When Ga2 Ru1 (Fddd, #70) (at 4.5 GPa) is calculated with HSE06 hybrid DFT, the theoretical Eg (direct) is 1.562 eV.
When ordered In₀.₅Al₀.₅Sb (P3m1, #156) (-2.25% biaxial strain in the (0001) plane, other dimensions held) is calculated with r2SCAN0, the theoretical Eg (direct) is 2.139 eV.
When lithium indate (LiInO₂) (I4₁/amd, #141) is calculated with r2SCAN meta-GGA, the theoretical Eg (direct) is 3.208 eV.
When germanium(IV) selenide (GeSe₂) (I4̄2d, #122) (+3% biaxial strain in the (110) plane, other dimensions held) is calculated with DFT (PBEsol), the theoretical Eg (direct) is 1.633 eV. When unstrained GeSe2 (P21/c) is measured, the band gap is 2.74 eV (at an unstated temperature).
When magnesium metasilicate (MgSiO₃) (C2/m, #12) (+2.4% biaxial strain in the (001) plane, other dimensions held) is calculated with vdW-DF3-opt1, the theoretical Eg (direct) is 4.596 eV. As measured, unstrained MgSiO3 (enstatite, Pbca) has a band gap of 8.8 eV (300 K, normal-incidence specular reflectance).
When As1 B1 Si2 (I4̄2d, #122) (+0.5% biaxial strain in the (100) plane) is calculated with HSE06 hybrid DFT, the theoretical Eg (direct) is 0.610 eV, the ΔE vs. the undeformed cell is 0.597 meV/atom and the ⟨σ∥⟩ (tension positive) is 1.176 GPa.
We ran r2SCAN+D3(BJ) on CsAlH4 (F-43m) and found that its theoretical Eg (direct) is 4.958 eV.
When ordered MgSe₀.₅Te₀.₅ (I4̄2d, #122) (+2.4% biaxial strain in the (001) plane, other dimensions held) is calculated with PBE0-1/3+SOC, the theoretical Eg (direct) is 3.956 eV.
When Ag1 C4 In1 N4 (P4̄3m, #215) (at 6 GPa) is calculated with B3PW91, the theoretical Eg (direct) is 5.937 eV.
When CaPb2SnTe4 (P4/mmm) (+1.2% biaxial strain in the (001) plane) is calculated with rMGGAC (remark: doubtful: the run may have ended in a false, metastable or unconverged electronic or spin state), the theoretical Eg (direct) is 1.364 eV.
When ThNBr (P4/nmm) is calculated with r2SCAN meta-GGA (remark: doubtful: it relaxed to a cell whose proportions differ from the given one's by over 8%), the theoretical Eg (direct) is 3.257 eV.
When Cl1 H1 Pb1 Se1 (C2/m, #12) (-1.5% biaxial strain in the (001) plane) is calculated with HSE06 hybrid DFT, the theoretical Eg (direct) is 2.540 eV.
We ran GLLB-SC on wolframite-type scandium orthotantalate (+1.5% biaxial strain in the (010) plane) and found that its theoretical Eg (direct) is 6.704 eV.
When zinc silicon nitride (ZnSiN₂) (R3m, #160) is calculated with optB88-vdW, the theoretical Eg (direct) is 0.730 eV.
We ran HISS on Ag1 Ga1 Mg2 Te4 (I4̄2m, #121) (+3% uniaxial strain along [001]) and found that its theoretical Eg (direct) is 2.556 eV, its ΔE vs. the undeformed cell is 2.553 meV/atom and its stress along the uniaxial loading direction (positive for tension) is 0.891 GPa.
When ScLiSSe (R3m) is calculated with DFT (PBEsol), the theoretical Eg (direct) is 2.028 eV.